Volume: calculated and measured

CsK2Yb(PO4)2 (P-3m1). Calculations give 15.55 Å³/atom with r2SCAN. Experiment gives 15.63 Å³/atom (293 K, diffraction).

Ca2BN2H (Pnma). Calculations give 13.88 Å³/atom with r2SCAN. In the lab it is 14.04 Å³/atom (diffraction).

PbGaO(BO3) (Pnma). Calculations give 12.03 Å³/atom with r2SCAN+rVV10, 12.47 Å³/atom with HSE06, 12.29 Å³/atom with r2SCAN, 12.22 Å³/atom with r2SCANh, 12.98 Å³/atom with MACE-MPA-0 (machine-learned potential) and 12.22 Å³/atom with PBEsol. Measurements give 12.14 Å³/atom (299 K, diffraction).

ZnSb2O3Cl2 (Pnma). Calculations give 19.16 Å³/atom with r2SCAN+D4, 18.95 Å³/atom with r2SCAN+rVV10 and 19.19 Å³/atom with optB86b-vdW. Measurements give 19.29 Å³/atom (298 K, diffraction).